Task: estimate the PET-OMat-S (machine-learned potential) result for a (110) slab of vanadium nickel silicide (VNiSi) (space group F-43m, cubic) (3.9 Å slab).
Answer: E_surf 2.0 J m⁻²

Task: estimate the B3LYP result for a neutral O vacancy (next to 2 W) in tetragonal WO3 (space group P4/ncc) (32-atom cell).
Answer: computed HOMO-LUMO energy gap ΔEHL 0.000 eV and maximum atom-resolved spin moment 0.000 μ_B

Q: What does r2SCAN meta-GGA give for a phosphorus substitutional on silicon (site 2 of 2) in Ge5Si (space group P3m1, trigonal) (1 of 6 replaced)?
A: The a-axis length is 3.974 angstrom, the c-axis length is 19.60 angstrom, the ⟨d⟩ from the doped site to its 4 NNs is 2.432 angstrom and the change in average atomic volume is 0.253 %.

Q: What does r2SCAN meta-GGA give for a palladium substitutional on nickel (next to 8 Al) in Mn-Ni-Al compound MnNi3Al2 (space group P4/mmm, tetragonal) (1 of 12 replaced)?
A: The a-axis length is 2.908 angstrom, the c-axis length is 8.631 angstrom, the ⟨d⟩ from the doped site to its 8 NNs is 2.563 angstrom and the change in average atomic volume is 1.880 %.

Task: estimate the DFT-LDA result for a (11-20) slab of Al2NP (space group P3m1, trigonal) (5.2 Å slab).
Answer: computed bandgap 1.4 eV

Q: What does rev-vdW-DF2 give for a 2D form of Ge2SSe (space group Pmc21, orthorhombic) (4-layer)?
A: The computed lowest direct band-gap energy E_dir is 0.923 eV.
Measurements on bulk Ge2SSe (alloy, Pnma) find a smallest direct gap of 1.38 eV (polarised absorption and photoreflectance).

Q: What does DFT (PBEsol) give for a neutral interstitial carbon atom in TaGe2 (tantalum digermanide) (space group P3212, trigonal) (27-atom simulation cell, Ta-rich chemical potentials)?
A: The formation energy E_f is 3.6 eV.

Q: What does r2SCAN+rVV10 give for a palladium substitutional on copper in copper cobalt bismuth oxide (CuCo2BiO4) (space group P-1, triclinic) (1 of 4 replaced) (remark: doubtful)?
A: The D(E) averaged from about 0.4 eV below to about 0.4 eV above EF is 0.218 states/eV per atom.

Task: estimate the DFT (PBEsol) result for GeSi3 (space group R-3).
Answer: D(E) averaged from about 0.4 eV below to about 0.4 eV above EF 0.139 states/eV per atom

Q: What does vdW-DF-C09 give for a 2D form of r-boron nitride (space group R3m, rhombohedral) (1 ML)?
A: The energy of cleavage is 0.6 J m⁻².

Q: What does DFT (PBEsol) give for yttrium scandium indium nitride (YSc7In4N12) (space group I4mm, tetragonal)?
A: The atomic volume is 12 A^3/atom.

Task: estimate the DFT (PBE) result for a neutral Ni-on-C antisite in CaHfNi2C2 (space group P-4m2) (24-atom cell).
Answer: D(E) averaged from about 0.4 eV below to about 0.4 eV above EF 0.535 states/eV per atom

Task: estimate the r2SCAN meta-GGA result for a sulfur substitutional on nitrogen (site 3 of 3) in Zr6CN3 (space group R3, rhombohedral) (1 of 9 replaced).
Answer: D(E) averaged from about 0.4 eV below to about 0.4 eV above EF 0.495 states/eV per atom

Task: estimate the TPSS result for a (10-10) slab of wurtzite magnesium oxide (space group P63mc, hexagonal) (5.7 Å slab) (remark: doubtful: it includes the strain energy of another functional's geometry).
Answer: E_surf 1.3 J m⁻²
Experiment gives MgO (Fm-3m) a surface energy of 1.2 J/m² (experimental).

Task: estimate the optB88-vdW result for a neutral selenium monovacancy (site 3 of 3) in W4S5Se3 (space group P3m1, trigonal) (36-atom supercell, referenced to the pure elements) (remark: doubtful: it includes the strain energy of another functional's geometry).
Answer: formation energy E_f 2.2 eV

Q: What does r2SCAN meta-GGA give for a neutral C vacancy (site 2 of 3) in Nb2Si3C5 (space group Cm) (30-atom cell, from the pure elements)?
A: The formation energy E_f is 0.6 eV.

Q: What does PBE+D3(BJ) give for a 2D form of tin zinc selenide (SnZnSe2) (space group R3m, rhombohedral) (3-layer)?
A: The average nearest-neighbor distance is 2.565 angstrom, the geometric thickness (center to center of the outermost atoms) is 20.59 angstrom and the mean interlayer distance is 7.854 angstrom.

Task: estimate the DFT-LDA result for tantalum niobium tungsten oxide (TaNbW2O8) (space group Cmm2, orthorhombic) (remark: doubtful: it includes the strain energy of another functional's geometry).
Answer: enthalpy of formation -2.6 eV per atom

Task: estimate the PET-OMat-S+D3(BJ) (machine-learned potential) result for a neutral phosphorus monovacancy (next to 2 Al and 2 Ga) in indium gallium aluminum phosphide (InGaAlP3) (space group Imm2, orthorhombic) (30-atom supercell, referenced to the pure elements).
Answer: formation energy E_f 3.6 eV

Q: What does r2SCAN+D3(BJ) give for an arsenic substitutional on selenium (next to 3 Hf) in HfZrSe2Te2 (space group P3m1, trigonal) (1 of 8 replaced)?
A: The a-axis length is 3.861 angstrom, the c-axis length is 12.95 angstrom, the ⟨d⟩ from the doped site to its 3 NNs is 2.615 angstrom and the change in average atomic volume is -1.099 %.

Q: What does DFT (PBE) give for a (11-20) slab of Ag-Al compound AgAl (space group R-3m, rhombohedral) (8.9 Å slab)?
A: The E_surf is 0.8 J m⁻².

Task: estimate the PW91 result for a (010) slab of Co-Ag-Cu compound CoAg2Cu (space group C2/m, monoclinic) (4.0 Å slab) (remark: doubtful).
Answer: magnetic moment per atom 0.4 μB/atom

Q: What does DFT (PBE) give for the (100) surface of CuNiAl (space group I4mm) (7.4 Å film)?
A: The WF is 4.4 eV.

Task: estimate the PBEsol+D3 result for a neutral indium monovacancy (site 1 of 2) in indium aluminum nitride (InAl2N3) (space group Cm, monoclinic) (36-atom supercell, referenced to the pure elements) (remark: doubtful: it includes the strain energy of another functional's geometry).
Answer: formation energy E_f 6.3 eV